formula, symmetry, case, experimental value, functional, remark, result
In6P2AsSb3, Pmm2, -, -, r2SCAN meta-GGA, -, G_VRH 25.78 GPa; Young's modulus E in the Hill approximation 66.41 GPa; Poisson's ratio from the Hill-averaged bulk and shear moduli 0.288; Vickers hardness H_V from an empirical formula 3.893 GPa; polycrystalline longitudinal sound velocity 4.016 km/s; polycrystalline transverse sound velocity 2.192 km/s
MoW3S7Te, -, nanosheet, -, HSE06@PBE, doubtful, EA 3.3 eV
AlGa2N3, "I-4m2, tetragonal", +1.5% shear strain between [100] and [001], -, GGA-PBEsol, -, static dielectric constant ε_0 10
InAuPdSn, F-43m, -, -, PET-OMat-S (machine-learned potential), -, formation enthalpy -0.1 eV/atom
Zn2CdMgO4, "Pm, monoclinic", -, -, MACE-MPA-0 (machine-learned potential), without LO-TO splitting, highest optical phonon frequency at Γ 526 cm⁻¹
MoBaO3, "Pm-3m, cubic", at 20 GPa, -, PBE+SOC, -, N(E) within ~0.2 eV of E_F 0.341 states/eV per atom
SnSi4, "Cm, monoclinic", -1% biaxial strain in the (010) plane, -, WC, -, volume 22 Å³/atom
orthorhombic cesium tin bromide, "Pnma, orthorhombic", -, -, GGA-PBEsol, -, volume 36 Å³/atom
BiGaFe3Y, "P-6m2, hexagonal", +3% uniaxial strain along [1-100], -, GGA-PBEsol, -, total magnetic moment per atom 0.0 μB/atom
Zn4CdSe5, "I-4m2, tetragonal", +0.8% uniaxial strain along [110], -, GGA-PBE, -, volume 25 Å³/atom
indium bismuthide, "P4/nmm, tetragonal", +2.4% uniaxial strain along [001], -, r²SCAN+D3(BJ), -, N(E) within ~0.2 eV of E_F 0.241 states/eV per atom; avg. Fermi velocity v_F 6.830 10⁵ m/s
Hf3ZrSi4, "Pmm2, orthorhombic", at 12 GPa, -, GGA-PBE, -, lattice constant a 3.822 Å; unit-cell edge length b 7.599 Å; unit-cell parameter c 4.467 Å; mass density 9.459 g/cm³; average nearest-neighbor distance ⟨d_NN⟩ 2.692 Å; shortest center-to-vertex distance in the Si coordination polyhedron 2.689 Å
silicon, -, nanosheet, -, GFN1-xTB (tight binding), without LO-TO splitting, highest optical phonon frequency at Γ 583 cm⁻¹
WTaSSe3, "P3m1, trigonal", -, -, r²SCAN+rVV10, -, N(E) within ~0.2 eV of E_F 0.416 states/eV per atom
Mo3Mn, "R-3m, rhombohedral", -, -, GGA-PBE, -, total magnetic moment per atom 0.0 μB/atom
Nb2CN, "Imm2, orthorhombic", -, -, r2SCAN meta-GGA, -, mass density 7.984 g/cm³; average nearest-neighbor distance ⟨d_NN⟩ 2.196 Å; lattice constant a 4.430 Å; unit-cell edge length b 4.435 Å; unit-cell parameter c 17.94 Å
Sr2HfZrO6, I4/m, -, -, DFT-LDA, -, volume 13 Å³/atom
B3Ta3N8, "Pm, monoclinic", -, -, GGA-PBE, doubtful, hole effective mass (harmonic mean over directions) 1.080 m_e
MoSeTe, -, sheet, -, GGA-PBEsol, -, VBM depth below vacuum 5.0 eV
CZTSe, "Aem2, orthorhombic", -, Cu2ZnSnSe4 (I-42m): volume = 22.93 Å³/atom (diffraction), GGA-PBE, -, volume 24 Å³/atom
PbSnSeTe, "P4/mmm, tetragonal", +3% uniaxial strain along [001], -, PET-OMAD-S (machine-learned potential), -, strain energy E_s 8.983 meV atom⁻¹; uniaxial stress (tension positive) 3.020 GPa
AlGa3As4, "P3m1, trigonal", -, -, GFN1-xTB (tight binding), -, volume 23 Å³/atom
AlInO3, "R3m, rhombohedral", -2% biaxial strain in the (11-20) plane, -, AM05, -, strain energy E_s 8.166 meV atom⁻¹; mean in-plane stress (negative in compression) -5.819 GPa
Pt2FeCuF12, "P-1, triclinic", -1.5% uniaxial strain along [100], -, MACE-MPA-0 (machine-learned potential), -, volume 14 Å³/atom
zinc-blende SiGe, F-43m, +2.4% biaxial strain in the (110) plane, -, GGA-PBE, -, mass density 3.642 g/cm³; average nearest-neighbor distance ⟨d_NN⟩ 2.447 Å; shortest center-to-vertex distance in the Si coordination polyhedron 2.447 Å; first-shell Si bond distance (max.) 2.477 Å; out-of-plane strain normal to (110) -0.918 %
HfBaN2, "R3m, rhombohedral", +1.2% biaxial strain in the (0001) plane, "unstrained HfBaN2 (P4/nmm): band gap = 2.17 eV (polycrystal, optical absorption edge)", GGA-PBEsol, -, theoretical E_g 1.6 eV
LiBTe2, "P3m1, trigonal", -, -, SevenNet-l3i5 (machine-learned potential), doubtful: the cell is unstable against strain in DFT, elastic stiffness coefficient c11 34.05 GPa; elastic stiffness coefficient c12 45.38 GPa; elastic stiffness coefficient c13 13.31 GPa; elastic stiffness coefficient c33 48.40 GPa; elastic stiffness coefficient c44 10.43 GPa
GaVO4, Cmmm, at 15 GPa, -, GGA-PBE, -, m_e* 0.74 m_e
Co3Ir3MoTa, "Amm2, orthorhombic", -1.5% biaxial strain in the (010) plane, -, GGA-PBEsol, -, N(E) within ~0.2 eV of E_F 0.711 states/eV per atom; strain energy E_s 11.93 meV atom⁻¹; mean in-plane stress (negative in compression) -9.617 GPa
Sn2AlLiSb4, "I-4, tetragonal", at 3 GPa, -, GGA-PBE, -, "lattice constant a 6.240 Å; unit-cell parameter c 12.66 Å; mass density 5.110 g/cm³; average nearest-neighbor distance ⟨d_NN⟩ 2.647 Å; ⟨d_NN⟩ (Sb site, 4-fold coordination) 2.719 Å"
rock-salt hafnium carbide, -, -1% uniaxial strain along [001], -, GGA-PBE, -, lowest optical-branch frequency at the BZ center (negative for an imaginary mode) 426.7 cm⁻¹
chromium thiophosphate, -, nanosheet, -, HSE06 hybrid DFT, -, VBM depth below vacuum 6.6 eV